* TaRu3 (Pm-3m), +1% [110] uniaxial strain: DFT (LDA) (remark: doubtful: the k-mesh, or the interpolation on it, may be too coarse) strain energy Es 1.518 meV per atom, σ (uniaxial, tension positive) 3.878 GPa
* Ruddlesden-Popper Sr2MnO4: DFT-PBEsol (remark: not the ground state) maximum local spin moment 2.593 Bohr magnetons; vs expt.: ordered moment = 2.42 μB (K2NiF4 type, for Mn, along c, neutron diffraction)
* Bi2TiAlO6 (P4/mmm): DFT-PBEsol (remark: without LO-TO splitting) highest optical phonon frequency at Γ 742 cm⁻¹
* Hg2AsCl (P3m1), keeping the Cd2AsCl lattice: PBE+D3(BJ) lowest optical phonon frequency at Γ (imaginary shown as negative) 14.23 cm⁻¹
* hexagonal BN, +1% [0001] uniaxial strain: r2SCAN+rVV10 avg. transverse strain εT 0.003 %
* ZrNbCN (R3m): DFT-PBE D(E) averaged from about 0.2 eV below to about 0.2 eV above EF 0.342 states/eV per atom, average Fermi velocity 6.488 10⁵ m/s
* Be3B2O6 (P42/mnm), -2% uniaxial strain along [100]: PET-OMat-S+D3(BJ) (machine-learned potential) strain energy Es 2.038 meV per atom, σ (uniaxial, tension positive) -4.621 GPa
* alpha-LiAlO2 (R-3m), P = 3 GPa: DFT-PBE volume per atom 8 Å³/atom; vs expt.: LiAlO2 (P41212) at ambient pressure: volume = 10.52 Å³/atom (diffraction)